Calculated properties

r2SCAN meta-GGA gives tetragonal Co₁₄Al [P4₂/mnm, tetragonal] a bulk modulus B of 203 GPa.
r2SCAN meta-GGA predicts that hexagonal Lu₅Ge₃ [P6₃/mcm, hexagonal] has a bulk modulus B of 83 GPa.
r2SCAN meta-GGA predicts that rhombohedral LaCrO₃ has a bulk modulus B of 193 GPa. Measurements on LaCrO3 (Pnma) find a bulk modulus of 188 GPa (high-pressure neutron powder diffraction at room temperature).
r2SCAN meta-GGA gives Na2TeO4 [Pbcn] a bulk modulus B of 73 GPa.
r2SCAN+rVV10 predicts that FeMo7S16 [P-6m2] has a bulk modulus B of 55 GPa.
r2SCAN+rVV10 gives orthorhombic C₄N₆ [Cmce, orthorhombic] a bulk modulus B of 12 GPa.
r2SCAN meta-GGA predicts that tetragonal Co₄Ni₃ [I4/mmm, tetragonal] has a bulk modulus B of 217 GPa.
r2SCAN meta-GGA predicts that cubic antiperovskite Ba₃SbN has a bulk modulus B of 41 GPa.